DFT results

GGA-PBEsol predicts that tetragonal ordered Mg0.6Hg0.4O in I4/mmm (remark: without LO-TO splitting) has a highest Γ-point phonon frequency of 575 1/cm. LDA gives trigonal ordered Si0.5Ge0.5 in P3m1 (at 6 GPa) (remark: without LO-TO splitting) a highest Γ-point phonon frequency of 442 1/cm. Experimentally, Si0.5Ge0.5 (diamond-type random alloy, Fd-3m) has a highest zone-centre phonon of 490 cm⁻¹ (film, 300 K, Raman scattering). GGA-PBEsol predicts that orthorhombic ZrGe2 in Fddd (using the TaGe2 cell parameters) (remark: without LO-TO splitting) has a highest Γ-point phonon frequency of 321 1/cm. SG4 predicts that tetragonal VPdSi2 in P4/mmm (remark: without LO-TO splitting) has a highest Γ-point phonon frequency of 351 1/cm. GGA-PBEsol gives tetragonal ordered Mg0.75Zn0.25O in P4/nmm (-2.25% equibiaxial strain in (001)) (remark: without LO-TO splitting) a highest Γ-point phonon frequency of 638 1/cm. GGA-PBEsol gives tetragonal ordered Ba0.5Ca0.5InAlTe4 in P422 (remark: without LO-TO splitting) a highest Γ-point phonon frequency of 315 1/cm. GGA-PBEsol gives Cd5Hg2S6Se in Imm2 (-2% uniaxial strain along [100]) (remark: without LO-TO splitting) a highest Γ-point phonon frequency of 288 1/cm. PET-OMAD-S+D3(BJ) (machine-learned potential) gives Tl2Ga3P3S3 in Pm (on the lattice of Tl2In3P3S3) (remark: without LO-TO splitting) a highest Γ-point phonon frequency of 362 1/cm. GGA-PBEsol gives tetragonal ordered SrMnSn0.75Ge0.25 in I4mm (remark: not the ground state; without LO-TO splitting) a highest Γ-point phonon frequency of 215 1/cm. r²SCAN predicts that tetragonal Mn2VAl3 in P4/mmm (remark: without LO-TO splitting) has a highest Γ-point phonon frequency of 337 1/cm. PET-OMat-S (machine-learned potential) gives orthorhombic BaSrBeAs2 in Cmc21 (remark: without LO-TO splitting) a highest Γ-point phonon frequency of 496 1/cm. GGA-PBEsol gives rhombohedral CaPtCu2 in R3m (remark: without LO-TO splitting) a highest Γ-point phonon frequency of 247 1/cm. GGA-PBEsol predicts that trigonal Mg3Be3Se4Te2 in P3m1 (remark: without LO-TO splitting) has a highest Γ-point phonon frequency of 538 1/cm. PET-MAD-S 1.6 (machine-learned potential) predicts that orthorhombic In5GaP5Sb in Pmm2 (remark: without LO-TO splitting) has a highest Γ-point phonon frequency of 338 1/cm. r²SCAN gives Ca3N2 in R-3c (remark: without LO-TO splitting) a highest Γ-point phonon frequency of 442 1/cm. r²SCAN gives orthorhombic KNaS in Pnma (using the KCuS cell parameters) (remark: without LO-TO splitting) a highest Γ-point phonon frequency of 409 1/cm. GGA-PBEsol gives Mg5ZnSe in P4/mmm (remark: without LO-TO splitting) a highest Γ-point phonon frequency of 270 1/cm. GGA-PBEsol gives Fe2RuAl3 in P4/mmm (remark: without LO-TO splitting) a highest Γ-point phonon frequency of 348 1/cm. GGA-PBEsol gives WAlO4 in C2/m (-1% biaxial strain in the (010) plane) (remark: without LO-TO splitting) a highest Γ-point phonon frequency of 896 1/cm. GGA-PBEsol gives rhombohedral RbReCl6 in R-3 (-1% equibiaxial strain in (10-10)) (remark: without LO-TO splitting) a highest Γ-point phonon frequency of 374 1/cm. r²SCAN predicts that AlTlBi2 in I-42d (remark: without LO-TO splitting) has a highest Γ-point phonon frequency of 275 1/cm. HSE06 gives trigonal SnSiC in P-3m1 (remark: without LO-TO splitting) a highest Γ-point phonon frequency of 890 1/cm. PET-MAD-S 1.6 (machine-learned potential) predicts that cubic LiPbSb in F-43m (remark: without LO-TO splitting) has a highest Γ-point phonon frequency of 172 1/cm. GGA-PBEsol predicts that tetragonal BePbSb2 in I-42d (+2% equibiaxial strain in (100)) (remark: without LO-TO splitting) has a highest Γ-point phonon frequency of 472 1/cm.